{"formula": "Ag2Cu4AsPS8", "sg": "Pm", "xc": "HSE06", "calculated band gap [eV]": 1.9}
{"formula": "W4Mo4Cr", "sg": "Fmmm", "case": "(010) surface, 9.3 Å film", "xc": "HSE06", "remark": "doubtful: it includes the strain energy of another functional's geometry", "surface energy [J/m2]": 3.6}
{"formula": "HfPd9Bi2", "sg": "P4/mmm", "case": "neutral Pd vacancy (site 2 of 4), 24-atom cell, from the pure elements", "xc": "HSE06", "remark": "doubtful: it includes the strain energy of another functional's geometry", "defect formation energy [eV]": 0.8}
{"formula": "BeZnS2", "sg": "I-42d", "xc": "r²SCAN", "energy of formation [eV/atom]": -1.1}
{"formula": "Hf2ZrN2", "sg": "R3m", "case": "(11-20) surface, 9.6 Å film", "xc": "HSE06", "work function [eV]": 3.4}
{"formula": "TiV2Mn", "sg": "Immm", "case": "(010) surface, 12.4 Å film", "xc": "PBEsol", "density of states within about 0.2 eV of the Fermi level [states/eV per atom]": 1.135}
{"formula": "Sr4IrO6", "sg": "R-3c", "case": "Cl substituting for O, 8.33% Cl", "xc": "HSEsol", "remark": "doubtful: the cells may differ in a second way, such as a distortion that only some of them made, so their differences needn't come from the stated change", "calculated gap between filled and empty levels [eV]": 1.267}
{"formula": "barium telluride", "sg": "Pm-3m", "xc": "PBEsol", "volume [Å³/atom]": 36, "experimental value": "BaTe (Fm-3m): volume 42.62 Å³/atom (diffraction)"}
{"formula": "FePd3", "sg": "I4/mmm", "case": "neutral antisite Fe on the Pd sublattice (site 3 of 3), 32-atom cell", "xc": "r²SCAN", "mean outward shift of the defect site's first shell of neighbours [Å]": -0.031, "largest shift of a host atom [Å]": 0.077}
{"formula": "Ti2BN", "sg": "Cmcm", "case": "neutral antisite B on the N sublattice, 32-atom cell", "xc": "PBEsol", "density of states within about 0.4 eV of the Fermi level [states/eV per atom]": 0.343}
{"formula": "SrCaCo4N4", "sg": "I422", "xc": "PET-OMat-S (machine-learned potential)", "remark": "doubtful: the cell and its end members may not have kept one structure", "energy of mixing from SrCo2N2 and CaCo2N2 in the I4/mcm structure [meV/atom]": 4.103}
{"formula": "Hf3Ti5Si8", "sg": "Pm", "case": "Ge substituting for Si (site 4 of 8), 1 in 16", "xc": "PBEsol", "density of states within about 0.4 eV of the Fermi level [states/eV per atom]": 0.368}
{"formula": "MgCd2SSe2", "sg": "Cmc21", "xc": "HSE06", "lattice constant a [Å]": 12.75, "lattice constant b [Å]": 7.331, "lattice constant c [Å]": 6.881}
{"formula": "Au3Ag3Al2", "sg": "P-62m", "case": "Au-site Cu, 1 in 9", "xc": "HSE06", "density of states within about 0.4 eV of the Fermi level [states/eV per atom]": 0.183}
{"formula": "TiTaRu2", "sg": "Cmmm", "case": "Ru-site Fe (site 1 of 2), 1 in 12", "xc": "HISS", "density of states within about 0.4 eV of the Fermi level [states/eV per atom]": 0.297, "spin polarisation near the Fermi level [%]": 1.73, "net spin moment of the cell [μB]": 2.179, "largest spin moment on one atom [μB]": 2.643}
{"formula": "InGa5AlSb7", "sg": "Cm", "case": "close pair", "xc": "r2SCAN+D3(BJ)", "interaction energy of the pair (negative for attraction) [eV]": -0.022}
{"formula": "Y2Rh2Zn", "sg": "Immm", "case": "(100) surface, 10.2 Å film", "xc": "HISS", "remark": "doubtful: it includes the strain energy of another functional's geometry", "surface energy [J/m2]": 1.4}
{"formula": "lead sesquioxide", "sg": "P21/c", "case": "(001) surface, 3.6 Å film", "xc": "LDA", "ionization energy [eV]": 5.9}
{"formula": "Mg2SnSiN4", "sg": "P2221", "case": "neutral Si-site vacancy, 32-atom cell, from the pure elements", "xc": "SevenNet-0 (machine-learned potential)", "defect formation energy [eV]": 10.8}
{"formula": "Pt8Sb", "sg": "I4/mmm", "case": "(100) surface, 8.4 Å film", "xc": "SCAN+rVV10", "density of states within about 0.2 eV of the Fermi level [states/eV per atom]": 1.079}
{"formula": "Ta4ZnGaC2", "sg": "P-6m2", "case": "(11-20) surface, 6.2 Å film", "xc": "PBEsol", "surface energy [J/m2]": 2.9}
{"formula": "Y4Co4InGa", "sg": "P4/m", "xc": "PET-OMat-S (machine-learned potential)", "shear modulus (Hill average) [GPa]": 34.52, "Young's modulus (Hill average) [GPa]": 90.84, "highest zone-centre vibration of the computed cell [cm⁻¹]": 242.2, "energy of mixing from Y2Co2In and Y2Co2Ga in the P4/mbm structure [meV/atom]": 0.485, "Poisson's ratio (Hill average)": 0.316, "longitudinal speed of sound in a polycrystal [km/s]": 4.378}
{"formula": "Co4InO8", "sg": "F-43m", "xc": "PET-OMat-S (machine-learned potential)", "shear modulus (Hill average) [GPa]": 47.89, "Young's modulus (Hill average) [GPa]": 129.6, "elastic constant C11 [GPa]": 182.2, "elastic constant C12 [GPa]": 128.6, "elastic constant C44 [GPa]": 70.67, "Poisson's ratio (Hill average)": 0.353}
{"formula": "TiTe4", "sg": "P4/mcc", "xc": "r²SCAN", "bulk modulus [GPa]": 30}
{"formula": "Ba3La6Co2Cu", "sg": "P-31m", "xc": "r²SCAN", "energy of formation [eV/atom]": 0.0}
{"formula": "CuZn2GaSe4", "sg": "R3m", "case": "neutral Se-site vacancy (next to 1 Ga and 3 Zn), 32-atom cell", "xc": "PBEsol", "mean outward shift of the defect site's first shell of neighbours [Å]": -0.512, "largest shift of a host atom [Å]": 1.398}
{"formula": "BaZnOS", "sg": "P3m1", "case": "(11-20) surface, 6.0 Å film", "xc": "HSE06", "surface energy [J/m2]": 0.5}
{"formula": "Ca2Pd4InSn", "sg": "P-3m1", "case": "(10-10) surface, 3.9 Å film", "xc": "HSE06", "calculated band gap [eV]": 0.0}
{"formula": "CsRbH2Cl4", "sg": "I422", "case": "(100) surface, 14.3 Å film", "xc": "LDA", "electron affinity [eV]": 2.2}
{"formula": "MgPbSe2", "sg": "R3m", "xc": "MACE-MPA-0 (machine-learned potential)", "elastic constant C44 [GPa]": 25.46, "Poisson's ratio (Hill average)": 0.298, "longitudinal speed of sound in a polycrystal [km/s]": 3.559, "transverse speed of sound in a polycrystal [km/s]": 1.909, "elastic Debye temperature [K]": 215.5}
{"formula": "Hf2Ge", "sg": "I4/mcm", "case": "Hf-site Ti, 1 in 16", "xc": "MS2", "remark": "doubtful: it includes the strain energy of another functional's geometry", "substitution energy [eV]": 0.3}
{"formula": "MgLa3Zn4", "sg": "R-3m", "xc": "MS1", "remark": "doubtful: it includes the strain energy of another functional's geometry", "energy of formation [eV/atom]": -0.3}